Simulation summary

Calculations on zinc-blende CdSe with r²SCANh yield a calculated band gap of 1.64 eV. Experiment gives it a band gap of 1.7 eV (zincblende, 300 K).

Calculations on antifluorite Rb$_{2}$Te (space group #225) with PBE yield a calculated smallest direct gap of 2.087 eV.

Calculations on PbCl$_{2}$ (space group #225) with PBE (remark: without LO-TO splitting) yield a top optical phonon of 167 cm-1.

With PET-OMat-S (machine-learned potential), we obtain for TiRu2Ga (space group P4/mmm) a volume of 14.2 Å³/atom.

Calculations on stannite Cu2ZnGeS4 (space group I-42m, No. 121) with PET-OMAD-S (machine-learned potential) yield an elastic constant C44 of 46.99 GPa, a Poisson's ratio (Hill average) of 0.324, a longitudinal speed of sound in a polycrystal of 5.298 km/s, a transverse speed of sound in a polycrystal of 2.703 km/s and an elastic Debye temperature of 343.0 K. Experimentally, it has a Debye temperature of 340 K (polycrystal, from elastic constants, from ultrasonic pulse-echo speeds of sound).

With PBEsol on HSE06 bands + spin-orbit coupling, we obtain for GaSb an electron mobility at 300 K (mean over directions) of 34300 cm²/(V s), an electron mobility at 300 K (in the strained plane, on average) of 34300 cm²/(V s), an electron mobility at 300 K (normal to the strained plane) of 34300 cm²/(V s), a hole mobility at 300 K (mean over directions) of 934.8 cm²/(V s), a hole mobility at 300 K (in the strained plane, on average) of 934.8 cm²/(V s) and a hole mobility at 300 K (normal to the strained plane) of 934.8 cm²/(V s). Experiment gives it an electron mobility of 0.5 m²/(V s) (300 K, pure) and a hole mobility of 1400 cm²/(V s) (sphalerite, 298 K).

Calculations on vacancy-ordered double perovskite Cs$_{2}$HfI$_{6}$ with revTPSS yield a volume of 46.1 Å³/atom. Experimentally, it has a volume of 43.46 Å³/atom (diffraction).

With MACE-MPA-0 (machine-learned potential), we obtain for Mo$_{3}$Ag (space group #223) an energy of formation of 0.37 eV/atom.